Calculated properties

Crystal; Symmetry; Theory; Lattice parameter a [Å]; Volumetric mass density [g/cc]; Mean nearest-neighbor separation [Å]; lab value
cesium hafnium iodide; Fm-3m; HSE06 hybrid DFT; 11.90; 4.748; 3.145; a = 11.609 Å (crystal structure determination)